crystal	symmetry	system	method	remark	result	measured
CdZnSe2	P3m1	-	DFT-PBE	-	calculated smallest direct gap 0.561 eV	CdZnSe2 (alloy, F-43m): band gap = 2.1 eV (experimental value quoted from Adachi's 2009 compilation)
KLaO6Ti2	Pmm2, No. 25	-	DFT-PBE	without LO-TO splitting	top optical phonon 708 cm⁻¹	-
SnSi5C6	C2	at 20 GPa	DFT-PBE	-	hole mass (harmonic mean over directions) 0.565 m_e	-
Co3Pd2	R-3m, No. 166	(001) biaxial strain, ε = +1.6%	revPBE	-	density of states within about 0.2 eV of the Fermi level 0.972 states/eV per atom; spin polarisation near the Fermi level -70.48 %; largest spin moment on one atom 1.998 μB	-
Ag2NiSn	Fm-3m, No. 225	-	DFT-PBE	-	energy of formation 0.17 eV per atom	-
cubic perovskite AlBiO3	Pm-3m	-	DFT-r2SCAN	-	bulk modulus 211 GPa	-
PbTaTe3	P63/mmc, No. 194	external pressure of 1 GPa	DFT-PBEsol	-	lattice constant a 7.574 Å; lattice constant c 5.708 Å; density 9.030 g/cm³; mean distance to the nearest neighbour 2.920 Å; shortest distance from Te to its first shell of neighbours 2.781 Å; longest distance from Te to its first shell of neighbours 2.781 Å	-
InGa3Al2N6	P3m1	+1% biaxial strain in the (11-20) plane	DFT-PBEsol	-	volume 11.9 Å³ per atom	-
NNb	I41md, No. 109	(001) biaxial strain, ε = -1.5%	DFT-PBE	-	strain normal to the (001) plane 0.707 %	-
KMnO4Ti	Pmc21, No. 26	-	PBE+U	-	energy of formation -2.62 eV per atom	-
Fe3Ga2Y	P6/mmm, No. 191	-	DFT-PBE	-	volume 15.5 Å³ per atom	-
MgHgSeTe	Pmm2	on the lattice of CdHgSeTe	DFT-PBE	doubtful: the gap is so narrow that the bands may be inverted	hole mass (harmonic mean over directions) 0.111 m_e	-
LaO6V2Y	P-3m1, No. 164	FM ordering	DFT-PBE	-	density of states within about 0.2 eV of the Fermi level 0.448 states/eV per atom; spin polarisation near the Fermi level 66.31 %; largest spin moment on one atom 1.655 μB	-
AlIn2N8Sc5	P2, No. 3	-2.25% biaxial (001) strain at constant perpendicular cell length	SevenNet-0 (machine-learned potential)	-	energy relative to the unstrained cell 18.34 meV/atom; mean in-plane stress, positive in tension -12.05 GPa	-
Cu2MoTi	P4mm, No. 99	-	DFT-PBEsol	-	resistivity times mean free path, ρλ (in the basal plane) 9.523 10⁻¹⁶ Ω m²; resistivity times mean free path, ρλ (along c) 17.35 10⁻¹⁶ Ω m²	-
C7Si	P-43m, No. 215	(001) biaxial strain, ε = -1%	GW (G₀W₀@PBE)	-	calculated smallest direct gap 3.866 eV	-
GeO2	P42/mnm	on the lattice of TiO2	DFT-PBE	-	calculated band gap 0.27 eV	unstrained GeO2 (rutile, P42/mnm): band gap = 4.6 eV
Ru5Cu3	Im-3m	at 2 GPa	SevenNet-0 (machine-learned potential)	-	volume 13.2 Å³ per atom	-
Br4CsKPd	Pmmm, No. 47	-	PET-OMat-S (machine-learned potential)	-	volume 40.6 Å³ per atom	-
VMo2IrO8	Imm2	at 10 GPa	DFT-r2SCAN	-	density of states within about 0.4 eV of the Fermi level 0.322 states/eV per atom	-
c-HfO2	-	-	DFT-PBE	doubtful: it includes the strain energy of another functional's geometry	energy of formation -3.45 eV per atom	HfO2 (monoclinic, P21/c): formation enthalpy = -1113 kJ/mol, or -3.845 eV/atom (298 K)
NiTe	-	ultrathin sheet	DFT-PBE	-	lattice constant a 3.883 Å; mean distance to the nearest neighbour 2.507 Å; height between the outermost atoms 3.650 Å; shortest distance from Te to its first shell of neighbours 2.507 Å; longest distance from Te to its first shell of neighbours 2.527 Å	-
LuTaO4	P-4m2	-	DFT-PBE	-	hole mass (harmonic mean over directions) 1.395 m_e	-
O6PbSnSrTi	Pmm2, No. 25	-	DFT (LDA)	-	longest distance from Sr to its first shell of neighbours 2.979 Å	-
NiRu2	C2/m, No. 12	-	DFT-PBEsol	-	density of states within about 0.2 eV of the Fermi level 1.194 states/eV per atom	-
CoFe4Pt5	P4/mmm, No. 123	-2.25% [100] uniaxial strain, lateral dimensions fixed	DFT-PBEsol	-	calculated band gap 0.00 eV	-
Mo2ReS8W	Pmm2, No. 25	-	MACE-MPA-0 (machine-learned potential)	doubtful: it includes the strain energy of another functional's geometry	energy of formation -0.74 eV per atom	-
Br3Cl3K2Ru	R3m, No. 160	-	DFT-PBEsol	-	net moment 0.22 μB per atom	-
CuLaOS	P4/nmm, No. 129	-	DFT-PBE	-	hole mass (harmonic mean over directions) 0.815 m_e	-
Si15Sn	Amm2, No. 38	-	PET-OMAD-S (machine-learned potential)	-	volume 20.8 Å³ per atom	-
B3 OZn	-	-	rigid-ion Morse (force field)	-	energy relative to the P42/mnm structure -3.03 meV/atom	-
orthorhombic perovskite KNbO3	-	-	DFT-PBEsol	-	volume 12.8 Å³ per atom	volume = 12.94 Å³/atom (diffraction)